Sr₄Ca₂SnGeTe₈ (C2/m)
functional: r2SCAN
lattice constant a: 15.97 Å
lattice constant b: 9.202 Å
lattice constant c: 9.229 Å
density: 4.928 g/cm³
mean distance to the nearest neighbour: 3.205 Å
β of the conventional cell: 125.3 °

C₅H₈NO₃PSe (P2₁/c)
functional: r2SCAN+D3(BJ)
remark: doubtful
hole mass (harmonic mean over directions): 5.037 m_e

lithium oxide (Pnma), at 4 GPa
functional: PBEsol
volume: 7.3 Å³ per atom
experimental value: Li2O (Fm-3m) at ambient pressure: volume = 8.22 Å³/atom (diffraction)

36H-silicon carbide (P3m1), -0.75% biaxial strain in the (0001) plane
functional: HSE06
volume: 10.1 Å³ per atom
experimental value: unstrained SiC (P3m1): volume = 10.33 Å³/atom (diffraction)